Simulation summary

The (001) facet of rock-salt LuS (Fm3̄m) (10.6 Å thick film) was studied in SevenNet-l3i5 (machine-learned potential), where its surface energy γ equals 0.53 J/m2.
Au₂Ge₂Te₅ (P3̄m1) was studied in DFT-PBE, where its calculated E_gap equals 0.00 eV.
Within HSEsol, a neutral Li interstitial in 2H-SiC (P63mc) (36-atom cell) is found to have a calculated largest spacing between adjacent energy levels near the Fermi level of 2.949 eV and a calculated energy separation between the highest filled and lowest empty states of 0.000 eV. Experiment gives undoped SiC (2H, P63mc) a band gap of 3.2 eV.
The O_N defect (next to 6 Hf) in ordered Hf₀.₆Zr₀.₄N (R3̄m) (20% O doping) was studied in DFT-PBE, where its mean density of states in a window of roughly ±0.4 eV centred on EF equals 0.343 states/eV per atom.
Within DFT-PBEsol, a neutral Si vacancy in TiSiO4 (F-43m) (24-atom cell) is found to have an average displacement of first-nearest-neighbor atoms away from the defect site of -0.058 angstrom and a maximum atomic displacement in the host lattice of 0.058 angstrom.
A sheet of Ge2SSe (Pmc21) (2 layers) was studied in DFT (r2SCAN), where its calculated E_gap equals 1.53 eV. As measured, bulk Ge2SSe (alloy, Pnma) has a band gap of 1.38 eV (polarised absorption and photoreflectance).
Ga substituting for Ge in GeSi5 (C2/m) (1 in 6) was studied in DFT-PBEsol (remark: doubtful), where its cell length b equals 11.54 angstrom and its average of the 4 shortest interatomic distances from the doping site equals 2.411 angstrom.
Within DFT (r2SCAN), C substituting for B (site 2 of 2) in TaZnB4 (Pmmm) (12.5% C) is found to have a mean density of states in a window of roughly ±0.4 eV centred on EF of 0.194 states/eV per atom.
Within PET-OMAD-S+D3(BJ) (machine-learned potential), VTaSc₂O₈ (I4̄) is found to have a mean atomic volume of 10.3 Å³/atom.
Sn₂Pb₄SeSTe₄ (Cm) was studied in DFT (r2SCAN), where its theoretical density equals 7.231 g/cm3, its average nearest-neighbor distance ⟨dNN⟩ equals 2.992 angstrom, its a-axis length equals 23.32 angstrom, its cell length b equals 4.468 angstrom, its unit-cell edge length c equals 7.890 angstrom and its angle β between the conventional lattice vectors a and c equals 109.5 deg.
A two-dimensional structure of γ-GaSe (R3m) (3 ML) was studied in PBE0@PBE, where its EA equals 3.47 eV. Experimentally, GaSe (phase not stated) has an electron affinity of 3.35 eV.
The Zn_Li defect (site 4 of 6) in MgLi₁₁ (P6̄m2) (site fraction 1/44) was studied in DFT-PBE, where its mean density of states in a window of roughly ±0.4 eV centred on EF equals 0.440 states/eV per atom.
Within DFT-PBEsol, Si2GeN4 (P21/m) is found to have an average distance from Si to its 4 nearest neighbors of 1.743 angstrom and an average distance from Ge to its 4 nearest neighbors of 1.831 angstrom.
Within PET-OMat-S (machine-learned potential), Al₂Ru₄TaTi (P4/mmm) is found to have a mean atomic volume of 14.4 Å³/atom.
Within DFT-PBE, the C_N defect (site 3 of 8) in Al₃YN₄ (Cm) (12.5% C doping) is found to have a cell spin magnetic moment of 1 μB and a largest single-site spin moment (m_max) of 0.218 μB.
The As_Se defect in Ag₂Se (P2₁2₁2₁) (site fraction 1/8) was studied in LAK (remark: doubtful: it includes the strain energy of another functional's geometry), where its energy of substitution equals 1.34 eV.
MoB2 (P63/mmc) was studied in RPBE, where its mean density of states in a window of roughly ±0.4 eV centred on EF equals 0.293 states/eV per atom.
The (100) surface of CsKH2F4 (I422) (11.9 Å film) was studied in DFT-PBEsol (remark: doubtful: the cells may differ in a second way, such as a distortion that only some of them made, so their differences needn't come from the stated change), where its EA equals 1.15 eV.
Within rSCAN, the (112̄0) facet of BiNaS₂ (R3̄m) (12.2 Å thick film) is found to have a calculated smallest direct gap of 2.043 eV. In the lab, BiNaS2 (alloy, Fm-3m) shows a band gap of 1.4 eV (nanostructure, optical absorption).
The neutral Hᵢ defect in zincite (ZnO) (cell size N_atoms = 36) was studied in DFT-PBEsol, where its maximum atomic displacement in the host lattice equals 0.832 angstrom.
ZrGeSi₄N₈ (Pm) was studied in DFT (r2SCAN) (remark: doubtful), where its mh* (harmonic average over directions) equals 1.510 m_e.
The (11-20) surface of Ga3AlN4 (P3m1) (4.8 Å film) was studied in HSE06@PBE, where its EA equals 3.84 eV.
The (100) facet of SnHfO₄ (P2₁/m) (11.3 Å thick film) was studied in DFT (r2SCAN), where its average nearest-neighbor distance ⟨dNN⟩ equals 1.985 angstrom, its slab thickness d between the centres of the outermost atoms equals 12.56 angstrom and its shortest interatomic distance equals 1.870 angstrom.
Within PBEsol+D3, the (111) facet of antifluorite Li₂Se (Fm3̄m) (10.3 Å thick film) is found to have an EA of 0.96 eV.